Simulation summary

According to r²SCAN+D4, ScO(OH)·H2O (P21) has a net spin moment of 0.0 Bohr magnetons per atom.
According to HSE06, InZrCl4F (Pmmn) has a calculated band gap of 3.2 eV.
At the r²SCAN+rVV10 level, CsI(IO3) (P-1) shows a volumetric mass density of 4.62 g cm⁻³, a decomposition energy ΔEd (compound minus competing phases) of 59 meV per atom and a cohesive energy (E_coh) of 2.89 eV/atom.
In the lab, Tl2SnS3 (C2/m) shows a volume of 27.15 Å³/atom (diffraction). At the r²SCAN+rVV10 level, Tl2SnS3 (C2/m) shows a V/N of 27 Å^3/atom.
According to r²SCAN's bands fitted to HSE06's (with spin-orbit coupling), BaAlGeH (P3m1) (temperature: 300, bands: hse06, carriers: holes, doping: 19) has a band gap used in the calculation (HSE06 with spin-orbit coupling) of 1.14 eV.
According to r²SCAN, from the Fermi surface, Mn2FeNi (P4mm) has an average plasma frequency of 3.06 eV.
At the r2SCAN level, LiPdCuAs (F-43m) shows a V/N of 14 Å^3/atom.
At the r2SCAN level, RbB3O5 (C2/c) (temperature: 300) shows a lattice contribution to the thermal conductivity at 300 K, maximized over direction (Boltzmann equation, r2SCAN functional) of 4.11 W/m-K, a lattice contribution to the thermal conductivity at 300 K (directional average, single isotope per element, r2SCAN + BTE) of 3.05 W/m-K, a four-phonon contribution to the total scattering rate of heat-carrying phonons at 300 K (BTE, r2SCAN) of 9 % and a mean free path above which phonons carry half of the heat at 300 K (Boltzmann transport, r²SCAN) of 4.1 nm.
At the HSE06 level, Ca2AsCl (R-3m) shows a calculated lowest direct bandgap of 2.13 eV.
According to r2SCAN, NbCuBe (Imma) has a maximum on-site magnetic moment of 0.51 Bohr magnetons, a spontaneous magnetization of 0.00 T, a magnitude of the spin polarisation of the Fermi-level density of states of 0.0 % and a FM stabilisation energy against the most favourable competing order of -9 meV per magnetic atom.
According to r²SCAN+rVV10, LiSc4Se5 (R-3m) has a volumetric mass density of 4.79 g cm⁻³, a decomposition energy ΔEd (compound minus competing phases) of 22 meV per atom, a cohesive energy (E_coh) of 5.04 eV/atom and a total density of states (TDOS) at EF of 0.43 per eV per atom.
At the r2SCAN level, Li6SrSi (R-3m) shows a net spin moment of 0.0 Bohr magnetons per atom.
At the r²SCAN+rVV10 level, TiReOsSb (P4/nmm) shows a net spin moment of 0.0 Bohr magnetons per atom.
According to isotropic Eliashberg theory in r²SCAN, TlCu4Se3 (P4/mmm) has a Tc (isotropic Migdal–Eliashberg) of 0.0 K.
According to r2SCAN, monoclinic GaAlO3 (C2/m) has an electron effective mass m* of 0.36 m0.
According to HSE06, MoO3·2H2O (P21) has a calculated lowest direct bandgap of 3.54 eV.
At the r2SCAN level, ThPt3B (P4mm) shows a formation enthalpy of -1.0 eV/atom.
At the r²SCAN+rVV10 level, MgPb2As2 (P-3m1) shows a volumetric mass density of 7.40 g cm⁻³, a decomposition energy ΔEd (compound minus competing phases) of 48 meV per atom, a cohesive energy (E_coh) of 3.11 eV/atom and a total density of states (TDOS) at EF of 0.15 per eV per atom.
According to the Bethe-Salpeter equation (on r²SCAN's bands), double perovskite Cs2KScCl6 has a S1 exciton binding energy (BSE) of 2.115 eV, an energy offset ΔE of the lowest optically bright exciton from the lowest singlet state of 408 meV, a total oscillator strength per unit volume of the lowest-energy bright exciton of 1.11 per nm³ and an exciton singlet–triplet splitting of 131.0 meV.
At the r²SCAN with independent particles and HSE06's gap, at long wavelengths level, CsRbBr6 (P21) shows a static birefringence Δn (IPA) of 0.803 and a zero-frequency IPA refractive index n(0) of 2.02.
At the PBEsol level, CaNi2Al2 (I4/mmm) shows a net spin moment of 0.0 Bohr magnetons per atom.
According to r2SCAN, LaTc2Ga2C (P4/mmm) has a volumetric mass density of 8.21 g cm⁻³ and a total density of states (TDOS) at EF of 0.519 per eV per atom.
At the PBEsol level, Tl2Pd5Se6 (P-3m1) shows a V/N of 21 Å^3/atom.
According to r2SCAN, SrPt2Ga2 (P4/nmm) (wavelength: 633, thickness: 10) has a CIE 1976 colour parameter b* of 6, a CIELAB chroma of 6, a fraction of incident solar radiation absorbed by a flat surface of 32 %, a visible light transmittance of a film 10 nm thick of 34 %, an energy width of the hyperbolic regime of 0.00 eV and a reflectivity difference ΔR between polarisations at λ = 633 nm of 16 points.
According to a fit to the RPA's screening (on r²SCAN's bands), BeTh2O4Se (Pbcm) has an inverse screening length μ of 1.40 Å⁻¹.
At the r²SCAN+rVV10 with independent particles and HSE06's gap, at long wavelengths level, SrSb2O2S2 (P-1) shows a static birefringence Δn (IPA) of 0.968 and a zero-frequency IPA refractive index n(0) of 2.92.
Experiment gives AgTe3 (R3m) a volume of 28.44 Å³/atom (diffraction). At the optB86b-vdW level, AgTe3 (Im-3m) shows a V/N of 28 Å^3/atom.
According to r²SCAN+rVV10, CaSiN2 (I-42d) has a formation enthalpy of -1.5 eV/atom.
At the Boltzmann equation in PET-OMat, on a structure that the potential relaxed and DFT didn't level, LuAcO3 (Pnma) (temperature: 300) shows an average lattice thermal conductivity at 300 K from the Boltzmann transport equation with a machine-learned potential of 3.14 W/m-K, a MLIP-BTE lattice thermal conductivity κL in the best-conducting direction at 300 K of 3.47 W/m-K, a smallest eigenvalue of κ_lat (ML potential, phonon BTE, T = 300 K) of 2.59 W/m-K, a κL,max/κL,min at 300 K (MLIP, BTE) of 1.34, a mean phonon thermal conductivity κph at 300 K for isotopically pure material (Boltzmann transport, machine-learned force field) of 3.14 W/m-K and a phonon ⟨Γ/ω⟩ at 300 K (MLIP, BTE) of 3.7 %.
At the r²SCAN+rVV10 level, GaSiS (R-3m) shows a decomposition energy ΔEd (compound minus competing phases) of 28 meV per atom.
At the r²SCAN+rVV10 level, NaCaSb (P-62m) shows a volumetric mass density of 3.59 g cm⁻³, a decomposition energy ΔEd (compound minus competing phases) of -30 meV per atom and a cohesive energy (E_coh) of 3.00 eV/atom.
At the r2SCAN level, KRa3F6 (R-3m) shows a formation enthalpy of -3.6 eV/atom.